Computed values

MACE-MPA-0 (machine-learned potential) gives TiIr2Al5 (I4/mmm) an elastic constant C44 of 81.52 GPa, a ν (Hill average) of 0.250, an isotropic aggregate V_P of 5.695 km s⁻¹, a polycrystalline transverse sound velocity of 3.287 km s⁻¹ and an elastic Debye temperature θ_D of 440.6 K.

MACE-MPA-0 (machine-learned potential) predicts that CrNi5 (P4/mmm) has an elastic constant C44 of 130.3 GPa, a ν (Hill average) of 0.305, an isotropic aggregate V_P of 6.232 km s⁻¹, a polycrystalline transverse sound velocity of 3.300 km s⁻¹ and an elastic Debye temperature θ_D of 494.2 K.

DFT (PBEsol) gives MgHgSn2As4 (I-4) an elastic constant C44 of 30.08 GPa, a ν (Hill average) of 0.317, an isotropic aggregate V_P of 3.809 km s⁻¹, a polycrystalline transverse sound velocity of 1.970 km s⁻¹ and an elastic Debye temperature θ_D of 216.6 K.

PET-OMat-S (machine-learned potential) predicts that CeIr2P2 (I4/mmm) has an elastic constant C44 of 51.02 GPa, a ν (Hill average) of 0.326, an isotropic aggregate V_P of 4.567 km s⁻¹, a polycrystalline transverse sound velocity of 2.321 km s⁻¹ and an elastic Debye temperature θ_D of 305.6 K.

PET-OMAD-S+D3(BJ) (machine-learned potential) predicts that InSeBr (P63mc) (remark: doubtful: the cell is unstable against strain in DFT) has an elastic constant C44 of 9.56 GPa and a ν (Hill average) of 0.309.

Stillinger-Weber (force field) predicts that Cd4ZnS5 (R3m) has an elastic constant C44 of 36.77 GPa, a ν (Hill average) of 0.251, an isotropic aggregate V_P of 5.102 km s⁻¹, a polycrystalline transverse sound velocity of 2.942 km s⁻¹ and an elastic Debye temperature θ_D of 338.6 K.

SevenNet-l3i5 (machine-learned potential) predicts that Sc3Ga2N5 (I-4m2) (fixed In3Ga2N5 cell) has an elastic constant C44 of 67.22 GPa, a ν (Hill average) of 0.309, an isotropic aggregate V_P of 7.123 km s⁻¹, a polycrystalline transverse sound velocity of 3.745 km s⁻¹ and an elastic Debye temperature θ_D of 513.7 K.

SevenNet-0 (machine-learned potential) predicts that NdSCl (P4/nmm) has an elastic constant C44 of 21.49 GPa, a ν (Hill average) of 0.336, an isotropic aggregate V_P of 4.540 km s⁻¹, a polycrystalline transverse sound velocity of 2.256 km s⁻¹ and an elastic Debye temperature θ_D of 266.2 K.

EAM (force field) predicts that Ti2Al3Pt3 (R-3m) has an elastic constant C44 of 29.96 GPa, a ν (Hill average) of 0.373, an isotropic aggregate V_P of 4.272 km s⁻¹, a polycrystalline transverse sound velocity of 1.922 km s⁻¹ and an elastic Debye temperature θ_D of 256.0 K.

SevenNet-0 (machine-learned potential) predicts that InAlS2 (R-3m) has an elastic constant C44 of 14.07 GPa, a ν (Hill average) of 0.312, an isotropic aggregate V_P of 4.391 km s⁻¹, a polycrystalline transverse sound velocity of 2.294 km s⁻¹ and an elastic Debye temperature θ_D of 278.0 K.

DFT (r2SCAN) predicts that Be3Hg3SeTe5 (P3m1) has an elastic constant C44 of 16.86 GPa, a ν (Hill average) of 0.314, an isotropic aggregate V_P of 3.380 km s⁻¹, a polycrystalline transverse sound velocity of 1.761 km s⁻¹ and an elastic Debye temperature θ_D of 193.6 K.

PET-MAD-S 1.6 (machine-learned potential) predicts that In5AsSb4 (R3m) has an elastic constant C44 of 19.34 GPa, a ν (Hill average) of 0.294, a Vickers hardness (empirical model) of 3.289 GPa, an isotropic aggregate V_P of 3.648 km s⁻¹, a polycrystalline transverse sound velocity of 1.970 km s⁻¹ and an elastic Debye temperature θ_D of 202.8 K.

SevenNet-l3i5 (machine-learned potential) gives Cs3TeO3F3 (R3) an elastic constant C44 of 15.85 GPa, a ν (Hill average) of 0.343, an isotropic aggregate V_P of 2.969 km s⁻¹, a polycrystalline transverse sound velocity of 1.452 km s⁻¹ and an elastic Debye temperature θ_D of 172.1 K.

MACE-MPA-0+D3(BJ) (machine-learned potential) gives Sn4GeS4Se6 (P3m1) an elastic constant C44 of 8.45 GPa and a ν (Hill average) of 0.278.

SevenNet-0+D3(BJ) (machine-learned potential) predicts that Sr2NiSeO6 (I4/m) (remark: not the ground state) has an elastic constant C44 of 36.14 GPa, a ν (Hill average) of 0.330, an isotropic aggregate V_P of 6.047 km s⁻¹, a polycrystalline transverse sound velocity of 3.049 km s⁻¹ and an elastic Debye temperature θ_D of 447.7 K.

MACE-MPA-0 (machine-learned potential) gives GaBN2 (P3m1) an elastic constant C44 of 79.94 GPa, a ν (Hill average) of 0.322, a Vickers hardness (empirical model) of 11.97 GPa, an isotropic aggregate V_P of 7.639 km s⁻¹, a polycrystalline transverse sound velocity of 3.912 km s⁻¹ and an elastic Debye temperature θ_D of 634.3 K.

PET-OMat-S (machine-learned potential) gives MnTiCu (P4/nmm) an elastic constant C44 of 84.95 GPa, a ν (Hill average) of 0.329, an isotropic aggregate V_P of 4.981 km s⁻¹, a polycrystalline transverse sound velocity of 2.516 km s⁻¹ and an elastic Debye temperature θ_D of 350.2 K.

MACE-MPA-0 (machine-learned potential) gives ZnCuSn2O6 (R3) an elastic constant C44 of 43.38 GPa, a ν (Hill average) of 0.371, an isotropic aggregate V_P of 5.963 km s⁻¹, a polycrystalline transverse sound velocity of 2.703 km s⁻¹ and an elastic Debye temperature θ_D of 400.3 K.

hybrid DFT (HSE06) predicts that MnGe2 (I4/mmm) (remark: doubtful) has an elastic constant C44 of 19.04 GPa, a ν (Hill average) of 0.315, an isotropic aggregate V_P of 3.867 km s⁻¹, a polycrystalline transverse sound velocity of 2.010 km s⁻¹ and an elastic Debye temperature θ_D of 259.6 K.

PET-OMAD-S (machine-learned potential) predicts that K2InSbI6 (R3) has an elastic constant C44 of 3.64 GPa, a ν (Hill average) of 0.404, an isotropic aggregate V_P of 1.854 km s⁻¹, a polycrystalline transverse sound velocity of 0.745 km s⁻¹ and an elastic Debye temperature θ_D of 71.15 K.

MACE-MPA-0 (machine-learned potential) predicts that Sc2In2AlN5 (R-3m) (R-3m-ordered, unlike-pair fraction 25%) has an elastic constant C44 of 91.96 GPa, a highest zone-center phonon frequency of the computed cell of 599.0 cm^-1, an energy difference ΔE with respect to the R-3m arrangement having 0% dissimilar-atom pairs of 8.473 meV per atom, a ν (Hill average) of 0.268, an isotropic aggregate V_P of 7.396 km s⁻¹ and a polycrystalline transverse sound velocity of 4.166 km s⁻¹.

PET-OMat-S (machine-learned potential) gives RhGe4 (P3121) an elastic constant C44 of 51.52 GPa, a ν (Hill average) of 0.291, an isotropic aggregate V_P of 4.595 km s⁻¹, a polycrystalline transverse sound velocity of 2.494 km s⁻¹ and an elastic Debye temperature θ_D of 316.3 K. In the lab, it shows a Debye temperature of 340 K (polycrystal, calorimetric, low-temperature specific heat).

SevenNet-0 (machine-learned potential) gives anti-CdI2-type CW2 an elastic constant C44 of 81.99 GPa, a ν (Hill average) of 0.414, an isotropic aggregate V_P of 4.809 km s⁻¹, a polycrystalline transverse sound velocity of 1.845 km s⁻¹ and an elastic Debye temperature θ_D of 266.8 K. Experimentally, CW2 (P-31m) has a Poisson's ratio of 0.286 (polycrystal). Experimentally, CW2 (phase not stated) has a Debye temperature of 330 K.

PET-OMat-S (machine-learned potential) predicts that RhC6N6H3 (P-31m) has an elastic constant C44 of 66.17 GPa, a ν (Hill average) of 0.308, an isotropic aggregate V_P of 6.381 km s⁻¹, a polycrystalline transverse sound velocity of 3.361 km s⁻¹ and an elastic Debye temperature θ_D of 464.7 K.

Stillinger-Weber (force field) gives Zn2SSe (P3m1) an elastic constant C44 of 35.41 GPa, a ν (Hill average) of 0.320, an isotropic aggregate V_P of 5.255 km s⁻¹, a polycrystalline transverse sound velocity of 2.706 km s⁻¹ and an elastic Debye temperature θ_D of 324.9 K.

PET-MAD-S 1.6 (machine-learned potential) gives AuCu2Ag (I-4m2) an elastic constant C44 of 47.86 GPa and a ν (Hill average) of 0.387.

SevenNet-l3i5 (machine-learned potential) gives SrMg5Bi4 (P-3m1) an elastic constant C44 of 8.32 GPa, a ν (Hill average) of 0.412, an isotropic aggregate V_P of 2.787 km s⁻¹, a polycrystalline transverse sound velocity of 1.076 km s⁻¹ and an elastic Debye temperature θ_D of 115.7 K.

SevenNet-l3i5 (machine-learned potential) predicts that alpha-GaAgO2 has an elastic constant C44 of 15.86 GPa and a ν (Hill average) of 0.356.

MACE-MPA-0 (machine-learned potential) predicts that HfRh4Zn2Si (P4/mmm) has an elastic constant C44 of 99.32 GPa, a ν (Hill average) of 0.345, an isotropic aggregate V_P of 5.330 km s⁻¹, a polycrystalline transverse sound velocity of 2.594 km s⁻¹ and an elastic Debye temperature θ_D of 358.0 K.

DFT (r2SCAN) predicts that CrCu2ZnN (P4/mmm) (remark: doubtful) has an elastic constant C44 of 51.84 GPa, a ν (Hill average) of 0.316, an isotropic aggregate V_P of 5.473 km s⁻¹, a polycrystalline transverse sound velocity of 2.840 km s⁻¹ and an elastic Debye temperature θ_D of 414.2 K.

PET-OMat-S (machine-learned potential) gives Cd3ZnSeTe3 (P3m1) an elastic constant C44 of 13.26 GPa, a ν (Hill average) of 0.324, an isotropic aggregate V_P of 3.271 km s⁻¹, a polycrystalline transverse sound velocity of 1.668 km s⁻¹ and an elastic Debye temperature θ_D of 173.5 K.

SevenNet-l3i5 (machine-learned potential) gives Zr3CrIn2C2 (P3m1) an elastic constant C44 of 40.42 GPa, a ν (Hill average) of 0.313, an isotropic aggregate V_P of 5.101 km s⁻¹, a polycrystalline transverse sound velocity of 2.659 km s⁻¹ and an elastic Debye temperature θ_D of 343.4 K.